First-principles data

Crystal  Space group  System  measured  Method  Remark  Result
rhombohedral Ru₂Co₂NiAl₅(112̄0) surface  R3̄m  6.1 Å film  -  r²SCAN  -  density of states within about 0.2 eV of the Fermi level 0.628 states/eV per atom
monoclinic ScSbO₄  C2/c  -  -  DD-RSH-CAM  -  computed widest gap near the Fermi level 5.528 eV; computed gap between filled and empty levels 5.528 eV
tetragonal WSi₂C₃  I4̄m2  -  -  PBEsol  -  volume 11.2 Å³/atom
W₅As₄  -  (110)-oriented film, about 14 Å thick  -  HSE06  -  computed band gap 0.00 eV
TiCu2Al  Fm-3m  Ag substituting for Cu, 1 in 16  -  r²SCAN  -  substitution energy 0.80 eV
tetragonal ZrPd₂Si₂  I4/mmm  silicon-site germanium, 1 in 10  -  optPBE-vdW  -  density of states within about 0.4 eV of the Fermi level 0.521 states/eV per atom
orthorhombic strontium digermanide  -  neutral strontium vacancy defect (11-fold site), 24-atom cell, Ge-rich  -  r²SCAN  -  formation energy 2.51 eV
trigonal HfV₃In₂C₂  P3m1  -  -  PBEsol  -  density of states within about 0.2 eV of the Fermi level 0.657 states/eV per atom; shear modulus (Hill average) 95.56 GPa; Young's modulus (Hill average) 236.5 GPa; elastic constant C11 264.5 GPa; elastic constant C12 60.90 GPa; elastic constant C13 110.1 GPa
orthorhombic BiO₂ (bismuth dioxide)  Pnna  -  BiO2 (C2/c): optical gap 2.0 eV (at an unstated temperature)  HSE06  -  computed widest gap near the Fermi level 2.205 eV; computed gap between filled and empty levels 2.205 eV
Pt3Ag5  Cmmm  -  -  r²SCAN  -  density of states within about 0.4 eV of the Fermi level 0.450 states/eV per atom; shear modulus (Hill average) 38.75 GPa; Young's modulus (Hill average) 107.1 GPa; Poisson's ratio (Hill average) 0.382; longitudinal speed of sound in a polycrystal 3.775 km/s; transverse speed of sound in a polycrystal 1.650 km/s
orthorhombic Ce₂Co₃IrB₄C₂  C222  -  -  MACE-MPA-0 (machine-learned potential)  -  bulk modulus 185 GPa
BaIrO5  P-1  (010) surface, 11.6 Å film  -  vdW-DF-cx  -  work function 4.70 eV
rhombohedral Mg₆S₅Se  R3  -  -  MACE-MPA-0 (machine-learned potential)  -  elastic constant C44 18.55 GPa; highest zone-centre vibration of the computed cell 323.2 cm⁻¹; Poisson's ratio (Hill average) 0.347; longitudinal speed of sound in a polycrystal 5.812 km/s; transverse speed of sound in a polycrystal 2.812 km/s; elastic Debye temperature 326.7 K
monoclinic BaThP₂O₈  C2/c  neutral thorium vacancy defect, 48-atom cell, from the pure elements  -  HSE06  doubtful: it includes the strain energy of another functional's geometry  formation energy 20.53 eV
tetragonal LaYBi  P4/nmm  -  -  PBEsol  -  density of states within about 0.2 eV of the Fermi level 1.035 states/eV per atom; shear modulus (Hill average) 29.82 GPa; Young's modulus (Hill average) 76.06 GPa; elastic constant C11 88.12 GPa; elastic constant C12 49.72 GPa; elastic constant C13 28.15 GPa
orthorhombic TaNb₂Mo₃  Amm2  -  -  PBEsol  -  formation energy -0.10 eV/atom
Sc3GaAl2N6  P-3m1  neutral Al-on-Ga antisite, 48-atom cell  -  r²SCAN  -  mean outward shift of the defect site's first shell of neighbours -0.039 Å; largest shift of a host atom 0.039 Å
YB4  P4/mbm  Cd substituting for Y, 1 in 8  -  r²SCAN  -  density of states within about 0.4 eV of the Fermi level 0.118 states/eV per atom
W3VS7Se  P3m1  -  -  r²SCAN  -  density of states within about 0.4 eV of the Fermi level 0.117 states/eV per atom; spin polarisation near the Fermi level -44.60 %; largest spin moment on one atom 0.925 μB
tetragonal Mg₃IrAu₂(101) surface  P4/mmm  15.0 Å film  -  HSE06  -  work function 4.02 eV
orthorhombic ordered MoS₁.₅Se₀.₅  Pmc2₁  -  MoS1.5Se0.5 (alloy, P63/mmc): optical gap 1.79 eV (1 layer, photoluminescence)  PBE0  -  computed widest gap near the Fermi level 2.122 eV; computed gap between filled and empty levels 2.122 eV
cubic AuBi(110) surface  Fm3̄m  14.4 Å film  -  PBEsol  -  density of states within about 0.2 eV of the Fermi level 0.502 states/eV per atom
Ga3Al3SbP2As3  Cm  -  -  evGW0@PBEsol  -  computed band gap 1.62 eV
BeCu2I4  I-42m  Pt substituting for Cu, 1 in 10  -  r²SCAN  -  lattice constant a 6.042 Å; lattice constant c 11.40 Å; mean distance from the doped site to its 4 nearest neighbours 2.690 Å; change in volume per atom 0.185 %
tetragonal Ti₂NbAl₅(100) surface  I4/mmm  3.9 Å film  -  r²SCAN  -  density of states within about 0.2 eV of the Fermi level 1.118 states/eV per atom
monoclinic Mg₂La₈Ag₄ZnCu  P2/m  -  -  r²SCAN  -  mean distance from Zn to its 8 nearest neighbours 3.246 Å; mean distance from Cu to its 8 nearest neighbours 3.143 Å
orthorhombic TiPtAu₇  Imm2  -  -  HISS  -  density of states within about 0.4 eV of the Fermi level 0.415 states/eV per atom
orthorhombic Ba₂Au₃Ge  Pmm2  -  -  HSE06  -  density of states within about 0.4 eV of the Fermi level 0.423 states/eV per atom
Ca2MgAsSb  Cmc21  (100) surface, 4.4 Å film  -  r²SCAN  -  computed band gap 0.77 eV
Ti4MoSi3  Cmmm  -  -  optPBE-vdW  -  density of states within about 0.4 eV of the Fermi level 0.804 states/eV per atom
monoclinic TaW₄Mo  P2₁/m  -  -  PBEsol  -  elastic Debye temperature 373.7 K
Mg3Pd4In2  P-3m1  Ga substituting for In, 1 in 8  -  HSE12s  -  density of states within about 0.4 eV of the Fermi level 0.307 states/eV per atom